First-principles data

- Rb4RhO5 in I4, F substituting for O (site 1 of 2), 1 in 15: DD-r²SCANH (remark: doubtful) calculated maximum bandgap in the neighbourhood of the Fermi energy 1.224 eV
- SC16 AsGa, Mo substituting for Ga (Mo_Ga), 1 in every 16 substituted: r²SCANh (remark: doubtful: the moment doesn't fit the electron count, so bands are partly filled on this k-mesh) calculated maximum bandgap in the neighbourhood of the Fermi energy 0.492 eV, calculated electronic gap between occupied and empty levels 0.000 eV, net μ_spin per cell 2 μB, largest on-site spin moment 1.965 μB; vs expt.: undoped AsGa (zincblende, F-43m): band gap = 1.42 eV (297 K, earlier measurement quoted from literature)
- AlIn2P3 in #21, neutral antisite Al on the In sublattice (Al_In) (site 2 of 3), 48 atoms/cell: DFT-LDA calculated maximum bandgap in the neighbourhood of the Fermi energy 1.183 eV, calculated electronic gap between occupied and empty levels 1.183 eV
- Ga6P5Sb in P3m1, neutral Ga vacancy (site 5 of 6), 48-atom cell: r²SCAN (remark: doubtful: the moment doesn't fit the electron count, so bands are partly filled on this k-mesh) calculated maximum bandgap in the neighbourhood of the Fermi energy 0.300 eV, calculated electronic gap between occupied and empty levels 0.000 eV
- ClSTl3 in #12, neutral vacant Cl site (Va_Cl), 30 atoms/cell: HSE calculated maximum bandgap in the neighbourhood of the Fermi energy 0.550 eV, calculated electronic gap between occupied and empty levels 0.000 eV
- InO4V-V, Ca substituting for In (Ca_In), 1 in every 4 substituted: rSCAN calculated maximum bandgap in the neighbourhood of the Fermi energy 1.783 eV, calculated electronic gap between occupied and empty levels 0.000 eV
- Mg2Al2Se5 in P-3m1, Zn substituting for Al, 1 in 8: MS1 (remark: doubtful: the moment doesn't fit the electron count, so bands are partly filled on this k-mesh) calculated maximum bandgap in the neighbourhood of the Fermi energy 2.089 eV, calculated electronic gap between occupied and empty levels 0.000 eV
- α-O5V2, As substituting for O (As_O) (1-fold site), 1 in every 20 substituted: PBE0-1/3 (remark: doubtful: the k-mesh, or the interpolation on it, may be too coarse) calculated maximum bandgap in the neighbourhood of the Fermi energy 1.852 eV, calculated electronic gap between occupied and empty levels 1.852 eV; vs expt.: undoped O5V2 (Pmmn): band gap = 2.4 eV
- Cd3Se2Te2Zn in #160, S substituting for Se (S_Se) (site 1 of 2), 1 in every 8 substituted: HSE calculated maximum bandgap in the neighbourhood of the Fermi energy 1.068 eV, calculated electronic gap between occupied and empty levels 1.068 eV
- Ga3Al5P2As6 in R3m: r²SCAN calculated maximum bandgap in the neighbourhood of the Fermi energy 1.485 eV, calculated electronic gap between occupied and empty levels 1.485 eV
- stannite Cu2CdGeSe4 in I-42m, Cr substituting for Cd, 1 in 4: HSE calculated maximum bandgap in the neighbourhood of the Fermi energy 0.851 eV, calculated electronic gap between occupied and empty levels 0.851 eV, net μ_spin per cell 4 μB, largest on-site spin moment 3.657 μB; vs expt.: undoped Cu2CdGeSe4 (α, stannite type, I-42m): band gap = 1.29 eV
- Al2InNP2 in #44, neutral vacant In site (Va_In), 30 atoms/cell: HISS calculated maximum bandgap in the neighbourhood of the Fermi energy 1.135 eV, calculated electronic gap between occupied and empty levels 0.895 eV, net μ_spin per cell 1 μB, largest on-site spin moment 0.392 μB
- Cd2Hg3S3Se2 in #44, neutral vacant Hg site (Va_Hg) (site 3 of 3), 30 atoms/cell: r²SCAN calculated maximum bandgap in the neighbourhood of the Fermi energy 0.576 eV, calculated electronic gap between occupied and empty levels 0.000 eV
- Ga6Al2Se5S3 in P3m1: mTASK calculated maximum bandgap in the neighbourhood of the Fermi energy 1.950 eV, calculated electronic gap between occupied and empty levels 1.950 eV
- CdS4Zn3 in #115: HSE calculated maximum bandgap in the neighbourhood of the Fermi energy 2.881 eV, calculated electronic gap between occupied and empty levels 2.881 eV; vs expt.: Cd0.25Zn0.75S (alloy, P63mc): band gap = 3.2 eV (film, optical absorption)
- β-BiCsS2 in #14: AM05 calculated maximum bandgap in the neighbourhood of the Fermi energy 1.569 eV, calculated electronic gap between occupied and empty levels 1.569 eV; vs expt.: band gap = 1.43 eV (β, CsSbS2 type)
- In5P3S3 in #6, Se substituting for P (Se_P) (site 2 of 2), 1 in every 9 substituted: HSE calculated maximum bandgap in the neighbourhood of the Fermi energy 1.432 eV, calculated electronic gap between occupied and empty levels 0.000 eV
- LaAg5F8 in I-4m2, Hg substituting for Ag (site 2 of 2), 20% Hg: GGA-PBEsol calculated maximum bandgap in the neighbourhood of the Fermi energy 1.809 eV, calculated electronic gap between occupied and empty levels 0.000 eV
- WMo2Se2Te4 in P-6m2: HISS calculated maximum bandgap in the neighbourhood of the Fermi energy 0.801 eV, calculated electronic gap between occupied and empty levels 0.801 eV
- Al3As4Ga4Sb3 in #1: PBEsol+D3 calculated maximum bandgap in the neighbourhood of the Fermi energy 0.448 eV, calculated electronic gap between occupied and empty levels 0.448 eV
- InLiO6Si2 clinopyroxene: B3LYP calculated maximum bandgap in the neighbourhood of the Fermi energy 6.007 eV, calculated electronic gap between occupied and empty levels 6.007 eV
- Bi4GeTe7 in #164, Se substituting for Te (Se_Te) (site 3 of 4), 14.3% Se substitution: HSE calculated maximum bandgap in the neighbourhood of the Fermi energy 0.893 eV, calculated electronic gap between occupied and empty levels 0.893 eV; vs expt.: undoped Bi4GeTe7 (layered, alternating Bi2Te3 quintuple and GeBi2Te4 septuple layers, PbBi4Te7 type, P-3m1): band gap = 0.17 eV (single crystal, 23 K, ARPES)
- Ca2GeO4 in #70, Ga substituting for Ge (Ga_Ge), 1 in every 6 substituted: HSE calculated maximum bandgap in the neighbourhood of the Fermi energy 4.497 eV, calculated electronic gap between occupied and empty levels 0.293 eV, net μ_spin per cell 1 μB, largest on-site spin moment 0.201 μB
- Mg3S2Te4Zn3 in #8, neutral antisite Te on the Zn sublattice (Te_Zn) (site 2 of 3), 36 atoms/cell: HSE calculated maximum bandgap in the neighbourhood of the Fermi energy 1.617 eV, calculated electronic gap between occupied and empty levels 1.617 eV